Simulation summary

- cinnabar (HgS), under 1.5 GPa: rev-vdW-DF2 hole effective mass (harmonic mean over directions) 1.188 mₑ
- Li2ZnBr2I2 (P1): r2SCAN wavenumber of the lowest-lying optical phonon at the Brillouin zone centre (negative if imaginary) 48.67 cm-1, orientationally averaged electronic relative permittivity εr,∞ 3.213, directionally averaged long-wavelength refractive index 1.793
- Cu3Ag2In (C2): r2SCAN volume 15.1 A^3/atom
- Co2Pt2Ni3 (R3m): EAM (force field) elastic stiffness c44 56.16 GPa, Hill-averaged Poisson ratio 0.356, longitudinal sound speed in the polycrystalline material 4.438 km/s, S-wave velocity of the polycrystalline material 2.098 km/s, ΘD (elastic) 306.5 K
- wurtzite-derived Zn2PN3: GLLB-SC calculated band gap 4.20 eV [measured: band gap = 4.2 eV (powder, N K-edge X-ray emission and absorption spectroscopy)]
- Ba2RhPdSn4 (Amm2), under 3 GPa: LDA mean density of states in a window of roughly ±0.2 eV centred on EF 0.438 states/eV per atom
- TiSn3S4Se4 (Pm), +1.5% uniaxial strain along [010]: HSE06 calculated min. direct gap 0.956 eV
- Sn5PbSe8 (C2/m): r2SCAN+rVV10 volume 26.6 A^3/atom
- Ti2WPt3 (P3m1): PBEsol spin polarization near EF 0.15 %, largest atomic spin magnetic moment 0.214 μB
- Fe3CoNi8 (Cmmm): HSE06 volume 11.2 A^3/atom
- Ir4HgTl3 (P4/mmm): SCAN+rVV10 calculated band gap 0.00 eV
- C2H8N4O3 (P2_1/c), under 2 GPa: DSH calculated min. direct gap 9.371 eV
- HfZr3STe7 (P3m1), under biaxial strain of -0.8% in the (0001) plane: r2SCAN+D3(BJ) mean density of states in a window of roughly ±0.4 eV centred on EF 0.260 states/eV per atom, E_strain 1.336 meV atom⁻¹, average in-plane stress (tensile positive) -0.790 GPa
- MgCd2Te3 (C2), +1.5% shear strain between [100] and [010]: TASK calculated band gap 1.99 eV
- Ti2Cu3 (P4/nmm), shear strain of +3.38% between the [100] and [001] directions: SOGGA magnetic moment 0.06 Bohr magnetons per atom
- MnTe (F-43m), under biaxial strain of +1.5% in the (111) plane: LDA magnetic moment 2.27 Bohr magnetons per atom
- NaSbS2 (C2/m): r2SCAN calculated band gap 0.56 eV [measured: NaSbS2 (C2/c): optical gap = 1.73 eV (at room temperature, by diffuse reflectance, on a powder)]
- CoAu3Ta4 (P-3m1): PET-OMat-S (machine-learned potential) (remark: without LO-TO splitting) highest phonon wavenumber at q = 0 (without LO–TO splitting) 232 cm-1
- InAu2Sb (P4/mmm), -0.5% uniaxial strain parallel to [100]: LDA (remark: doubtful: the k-mesh, or the interpolation on it, may be too coarse) E_strain 0.057 meV atom⁻¹, uniaxial stress (+ tensile, − compressive) -0.050 GPa
- CoNiFe6 (Cmmm), shear strain of +6.75% between the [010] and [100] directions: r2SCAN+rVV10 calculated band gap 0.00 eV
- NbP2 (C2/m), under biaxial strain of +1% in the (001) plane: HSE06 (remark: doubtful: the cell isn't fully relaxed) volume 15.9 A^3/atom
- Hf2SnSe6 (C2/m), shear strain of +3.6% between the [010] and [100] directions: HSE06 calculated band gap 0.91 eV
- MgTa2S4 (Imm2): HSE06 maximum first-shell Mg–neighbour separation r_max 2.616 Å
- C28F14O6 (P2_1/c): HSEsol calculated band gap 1.63 eV